Crystal  Space group  Case  measured  Theory  Remark  Result
La4Ga3Si5  Cm  -  -  r²SCAN+SOC  doubtful: it includes the strain energy of another functional's geometry  formation energy from the elements -0.77 eV/atom
Bi4O7  P-1  -2% isotropic strain within the (001) plane  unstrained Bi4O7 (P-1): band gap 1.89 eV (optical gap quoted from earlier work)  HSE06  -  calculated energy band gap 2.18 eV
barium metatantalate  Pbam  -  -  HISS  -  V/N 13.7 Å³/atom
VSnS2Se2  P-3m1  fixed NbSnS2Se2 cell  -  HSE06  doubtful  calculated energy band gap 0.52 eV
TiCoAl5  P4/mmm  -  -  PET-OMat-S (machine-learned potential)  -  elastic stiffness coefficient c44 68.56 GPa; VRH Poisson's ratio 0.231; longitudinal wave speed c_L in a polycrystal 7.326 km s⁻¹; polycrystalline transverse sound velocity 4.335 km s⁻¹; Debye characteristic temperature from elastic data 574.9 K
LaTaN2O  Pmc2_1  -  -  PET-OMat-S (machine-learned potential)  -  min. optical phonon freq. at Γ (imag. as negative) 76.53 cm⁻¹; average lattice thermal conductivity at room temperature 4.705 W/(m·K); mean phonon thermal conductivity κ_ph at room temperature, excluding phonon-isotope scattering 4.707 W/(m·K)
ordered Cd0.5Zn0.5Se0.5Te0.5  P3m1  -  -  r2SCAN  -  V/N 28.7 Å³/atom
Cs2LiInCl6  Fm-3m  external pressure of 1 GPa  Cs2LiInCl6 (R-3m) at ambient pressure: highest zone-centre phonon 321 cm⁻¹ (powder, Raman)  PBEsol  without LO-TO splitting  highest optical phonon frequency at Γ 289 cm⁻¹